First-principles data

| Compound | Symmetry | System | observed | Method | Remark | Result |
|---|---|---|---|---|---|---|
| SrI2 | Fm-3m | (001) plane strained biaxially by +3% | unstrained SrI2 (Pbca): volume = 41.45 Å³/atom (diffraction) | SevenNet-0 (machine-learned potential) | - | volume 45.8 Å³ per atom |
| WMo2S6 | - | free-standing 2D crystal | - | DFT (PBE) | doubtful: it includes the strain energy of another functional's geometry | formation energy -0.87 eV per atom |
| InAl2P2As | Imm2 | - | - | r2SCAN meta-GGA | - | volume 22.9 Å³ per atom |
| In4GaN5 | R-3m | - | - | AM05 | - | volume 11.9 Å³ per atom |
| EuCrPb3 | Pbcm | - | - | PBE+U | - | volume 29.5 Å³ per atom |
| Rb2ZrWCl6 | P-3m1 | - | - | optB88-vdW | - | volume 25.6 Å³ per atom |
| HfSnO4 | Cmmm | +3% uniaxial strain along [100], other dimensions held | - | DFT (PBE) | - | mean distance to the nearest neighbour 2.101 Å; shortest distance from Sn to its first shell of neighbours 2.096 Å; longest distance from Sn to its first shell of neighbours 2.171 Å |
| NaBiTiSnO6 | R3 | - | - | HSE06 hybrid DFT | - | theoretical band gap 3.54 eV |
| Sc3InN4 | R-3m | (0001) biaxial strain, ε∥ = -3%, ε⊥ = 0 | - | PET-OMAD-S+D3(BJ) (machine-learned potential) | - | energy relative to the unstrained cell 34.15 meV/atom; mean in-plane stress, positive in tension -17.53 GPa |
| W3Mo2N5 | Cm | - | - | r2SCAN meta-GGA | - | density of states within about 0.2 eV of the Fermi level 0.498 states/eV per atom |
| HfTi2SiO8 | C2/m | (001) plane strained biaxially by -1% | - | DFT (PBE) | - | lattice constant a 8.970 Å; lattice constant b 5.926 Å; lattice constant c 4.669 Å; density 5.759 g/cm³; mean distance to the nearest neighbour 1.876 Å; shortest distance from Si to its first shell of neighbours 1.781 Å |
| Ge2SSe | Pmn21 | - | Ge2SSe (alloy, Pnma): smallest direct gap = 1.38 eV (polarised absorption and photoreflectance) | HSE06@PBE | - | theoretical smallest direct gap 1.692 eV |
| WMo3S6Se2 | Cm | (100) plane strained biaxially by +1.5% | - | r2SCAN+D3(BJ) | - | lattice constant a 25.52 Å; lattice constant b 3.249 Å; lattice constant c 5.624 Å; density 5.989 g/cm³; mean distance to the nearest neighbour 2.430 Å; shortest distance from W to its first shell of neighbours 2.408 Å |
| Ba3TaTi2O9 | P4/mmm | - | - | r2SCAN meta-GGA | - | volume 13.2 Å³ per atom |
| SnZnO2 | P4mm | - | - | revPBE+D3 | doubtful | hole mass (harmonic mean over directions) 1.031 m_e |
| BVC2 | P3m1 | - | - | r2SCAN meta-GGA | - | formation energy 0.35 eV per atom |
| Si3Ge3N8 | Pm | (010) plane strained biaxially by +1.5% | - | MACE-MPA-0+D3(BJ) (machine-learned potential) | - | volume 11.7 Å³ per atom |
| NaPF6 | Fm-3m | - | - | DFT (PBEsol) | - | bulk modulus 22 GPa |
| orthorhombic perovskite LaScO3 | - | - | - | DFT (PBE) | - | energy relative to the P2/m structure -200.8 meV/atom |
| PbAl2HfO6 | R32 | - | - | r2SCAN meta-GGA | - | theoretical band gap 2.75 eV |
| θ-Ni2Si | P63/mmc | at 10 GPa | Ni2Si (NiAs type, P63/mmc) at ambient pressure: a = 3.797, c = 4.898 Å (high-temperature phase, above 1214 C); Ni2Si (θ, hexagonal, P63/mmc) at ambient pressure: density = 7.88 g/cm³ (X-ray) | DFT (PBE) | - | lattice constant a 3.862 Å; lattice constant c 4.893 Å; density 7.644 g/cm³; mean distance to the nearest neighbour 2.302 Å |
| NaVS2 | C2/m | +1.5% biaxial strain in the (001) plane | - | MACE-MPA-0 (machine-learned potential) | - | energy relative to the unstrained cell 1.639 meV/atom; mean in-plane stress, positive in tension 0.948 GPa |
| AlBNP | P3m1 | - | - | DFT (PBE) | - | lowest optical phonon at the zone centre (negative if imaginary) 184.0 cm⁻¹ |
| LaZn | Pm-3m | - | - | rSCAN | - | bulk modulus 49 GPa |